Computed values

| formula | symmetry | theory | cell parameter a [Å] | b-axis length [Å] | unit-cell parameter c [Å] | lab value |
|---|---|---|---|---|---|---|
| Pd(IO3)2 (palladium(II) iodate) | Pbca | AM05 | 6.394 | 6.452 | 14.321 | a = 5.839, b = 6.037, c = 15.071 Å (293 K, diffraction, on the paper's own axes) |